1. pyrite-type CdSe2 (Pa-3): DFT (PBEsol) G_Hill 19.56 GPa, VRH Young's modulus 52.81 GPa, elastic modulus C11 81.27 GPa, elastic modulus C12 47.22 GPa, elastic modulus C44 21.47 GPa
2. Al₂CuRu (P4/mmm): PET-OMat-S (machine-learned potential) G_Hill 86.34 GPa, VRH Young's modulus 218.2 GPa, elastic modulus C11 244.3 GPa, elastic modulus C12 115.8 GPa, elastic modulus C13 103.4 GPa, elastic modulus C33 250.7 GPa
3. In₄NPAs₂ (Cm): DFT-LDA (remark: doubtful) G_Hill 27.35 GPa, VRH Young's modulus 72.64 GPa, ν (Hill average) 0.328, theoretical Vickers hardness (H_v, empirical model) 4.130 GPa, v_L (polycrystal) 4.309 km/s, S-wave velocity of the polycrystalline material 2.180 km/s
4. half-Heusler SnAuY (F4̄3m): rev-vdW-DF2 G_Hill 42.16 GPa, VRH Young's modulus 108.2 GPa, elastic modulus C11 133.5 GPa, elastic modulus C12 58.29 GPa, elastic modulus C44 45.48 GPa, ν (Hill average) 0.284
5. Sn₅S₈Se₂ (P3̄m1), ordered, space group P3̄m1, 20% unlike pairs: MACE-MPA-0+D3(BJ) (machine-learned potential) G_Hill 22.94 GPa, VRH Young's modulus 57.18 GPa, ΔE relative to the P3m1 configuration 0.664 meV/atom, ν (Hill average) 0.246
6. CuW (Pm3̄m): EAM (force field) (remark: doubtful: the cell is unstable against strain in DFT) G_Hill 102.9 GPa, VRH Young's modulus 272.3 GPa, elastic modulus C11 348.1 GPa, elastic modulus C12 211.5 GPa, elastic modulus C44 135.5 GPa, ν (Hill average) 0.323
7. Mg₃SeTe₂ (Imm2): DFT (PBEsol) G_Hill 12.69 GPa, VRH Young's modulus 34.42 GPa, ν (Hill average) 0.356, v_L (polycrystal) 3.937 km/s, S-wave velocity of the polycrystalline material 1.863 km/s
8. Bi₃PdPt₂Lu₃ (Imm2): PET-OMat-S (machine-learned potential) G_Hill 41.53 GPa, VRH Young's modulus 107.7 GPa
9. CsTlF2 (P4/mmm): PET-MAD-S 1.6 (machine-learned potential) G_Hill 11.86 GPa, VRH Young's modulus 31.46 GPa, elastic modulus C11 43.44 GPa, elastic modulus C12 29.72 GPa, elastic modulus C13 16.44 GPa, elastic modulus C33 59.56 GPa
10. Hf₄C₃N (Pm3̄m): PET-OMAD-S (machine-learned potential) G_Hill 172.1 GPa, VRH Young's modulus 416.8 GPa, elastic modulus C11 540.4 GPa, elastic modulus C12 90.41 GPa, elastic modulus C44 143.7 GPa, ν (Hill average) 0.211
11. GaTaSi (P3₂12): PET-OMat-S (machine-learned potential) G_Hill 87.33 GPa, VRH Young's modulus 218.8 GPa, elastic modulus C11 261.4 GPa, elastic modulus C12 53.94 GPa, elastic modulus C13 92.13 GPa, elastic modulus C33 355.5 GPa
12. SnGe₂SiO₈ (Immm): PET-MAD-S 1.6 (machine-learned potential) G_Hill 129.0 GPa, VRH Young's modulus 326.8 GPa
13. tungstenite (WS₂) (P6₃/mmc): rev-vdW-DF2 G_Hill 43.12 GPa, VRH Young's modulus 104.2 GPa, elastic modulus C11 242.0 GPa, elastic modulus C12 52.98 GPa, elastic modulus C13 10.66 GPa; vs expt.: WS2 (P63/mmc): Young's modulus 302.4 GPa (monolayer)
14. Sn4C3Ge (P-43m): SevenNet-0 (machine-learned potential) G_Hill 34.65 GPa, VRH Young's modulus 93.56 GPa, elastic modulus C11 141.9 GPa, elastic modulus C12 85.11 GPa, elastic modulus C44 39.59 GPa
15. CuSrN (P6₃/mmc): DFT (PBEsol) G_Hill 50.34 GPa, VRH Young's modulus 128.7 GPa, elastic modulus C11 174.1 GPa, elastic modulus C12 76.86 GPa, elastic modulus C13 57.21 GPa, elastic modulus C33 146.5 GPa
16. ScInN2 (P3m1): DFT-LDA G_Hill 47.55 GPa, VRH Young's modulus 128.8 GPa, elastic modulus C11 238.4 GPa, elastic modulus C12 135.5 GPa, elastic modulus C13 116.1 GPa
17. Cd2Mg2ZnTe5 (R3m): SevenNet-0 (machine-learned potential) G_Hill 11.46 GPa, VRH Young's modulus 31.14 GPa, elastic modulus C11 53.68 GPa, elastic modulus C12 28.62 GPa, elastic modulus C13 26.51 GPa, elastic modulus C33 58.77 GPa
18. Cr3CuZn4 (Im-3m): PET-OMat-S (machine-learned potential) G_Hill 46.23 GPa, VRH Young's modulus 119.0 GPa, maximum zone-centre vibrational frequency of the computational cell 267.2 1/cm
19. 2H-SiC (P63mc), started as wurtzite: PBEsol+D3(BJ) G_Hill 185.2 GPa, VRH Young's modulus 435.9 GPa, elastic modulus C11 506.2 GPa, elastic modulus C12 114.1 GPa, elastic modulus C13 55.94 GPa; vs expt.: SiC (hexagonal (α)): shear modulus 192 GPa (ceramic, 293 K, high purity, hot-pressed powder); SiC (phase not stated): Young's modulus 440 GPa (ceramic, highly dense)
20. TiSiO4 (F-43m): rigid-ion Morse (force field) G_Hill 34.39 GPa, VRH Young's modulus 93.32 GPa, ν (Hill average) 0.357, v_L (polycrystal) 8.934 km/s, S-wave velocity of the polycrystalline material 4.216 km/s, θ_D^el 520.2 K
21. TaCu5 (P6322): EAM (force field) G_Hill 48.44 GPa, VRH Young's modulus 129.5 GPa, elastic modulus C11 198.6 GPa, elastic modulus C12 116.1 GPa, elastic modulus C13 76.83 GPa, elastic modulus C33 251.8 GPa
22. Ga₂PAs (R3m): DFT (PBE) G_Hill 45.66 GPa, VRH Young's modulus 112.0 GPa, elastic modulus C11 136.4 GPa, elastic modulus C12 38.16 GPa, elastic modulus C13 30.01 GPa
23. MgS (F4̄3m): PBEsol+D3(BJ) G_Hill 19.46 GPa, VRH Young's modulus 52.94 GPa, elastic modulus C11 78.11 GPa, elastic modulus C12 55.75 GPa, elastic modulus C44 28.20 GPa
24. CaB₆ (Pm3̄m): MACE-MPA-0 (machine-learned potential) G_Hill 56.55 GPa, VRH Young's modulus 150.6 GPa, elastic modulus C11 342.8 GPa, elastic modulus C12 51.46 GPa, elastic modulus C44 26.27 GPa; vs expt.: Young's modulus 451 GPa (CaB6 type)
25. NiCoPd₂O₄ (P2/m): PET-OMat-S (machine-learned potential) G_Hill 68.14 GPa, VRH Young's modulus 180.5 GPa
26. zinc-blende GaAs: MACE-MPA-0 (machine-learned potential) G_Hill 33.21 GPa, VRH Young's modulus 85.07 GPa, elastic modulus C11 91.99 GPa, elastic modulus C12 50.91 GPa, elastic modulus C44 45.84 GPa, ν (Hill average) 0.281; vs expt.: shear modulus 46.6 GPa, Young's modulus 117 GPa, C11 119 GPa (zincblende, 300 K, recommended value), C12 53.72 GPa (β-ZnS type, single crystal, 298 K), C44 59.44 GPa (single crystal, 300 K), Poisson's ratio 0.29 (sphalerite)
27. wurtzite CdO: PET-OMat-S (machine-learned potential) G_Hill 22.34 GPa, VRH Young's modulus 61.99 GPa, elastic modulus C11 123.8 GPa, elastic modulus C12 82.55 GPa, elastic modulus C13 75.26 GPa, elastic modulus C33 113.5 GPa
28. Nb₂Zr₂HfN₅ (I4mm): SevenNet-l3i5 (machine-learned potential) G_Hill 101.5 GPa, VRH Young's modulus 270.3 GPa, elastic modulus C11 407.1 GPa, elastic modulus C12 255.6 GPa, elastic modulus C13 159.2 GPa, elastic modulus C33 443.1 GPa
29. Sn₃MoS₈ (R3̄m): MACE-MPA-0 (machine-learned potential) G_Hill 21.87 GPa, VRH Young's modulus 54.01 GPa, elastic modulus C11 70.62 GPa, elastic modulus C12 20.42 GPa, elastic modulus C13 12.71 GPa, elastic modulus C33 72.63 GPa
30. zinc-blende GaSb (F4̄3m): DFT (PBEsol) G_Hill 30.51 GPa, VRH Young's modulus 76.27 GPa, elastic modulus C11 79.95 GPa, elastic modulus C12 36.23 GPa, elastic modulus C44 38.14 GPa, ν (Hill average) 0.250; vs expt.: shear modulus 34 GPa (polycrystal, 298 K), Young's modulus 76 GPa (cubic, 298 K), C11 88.5 GPa (ZnS type, single crystal, adiabatic), C12 40.4 GPa (cubic, 298 K), C44 43.3 GPa (single crystal, 298 K, adiabatic), Poisson's ratio 0.3 (sphalerite)
31. Co₆Fe₅Ti (P2/m): MACE-MPA-0 (machine-learned potential) G_Hill 93.83 GPa, VRH Young's modulus 243.4 GPa, ν (Hill average) 0.297, v_L (polycrystal) 6.422 km/s, S-wave velocity of the polycrystalline material 3.449 km/s, θ_D^el 501.6 K
32. TaPb₂AlO₆ (Amm2): SevenNet-l3i5 (machine-learned potential) G_Hill 95.13 GPa, VRH Young's modulus 240.8 GPa, ν (Hill average) 0.265, v_L (polycrystal) 5.607 km/s, S-wave velocity of the polycrystalline material 3.169 km/s, θ_D^el 451.0 K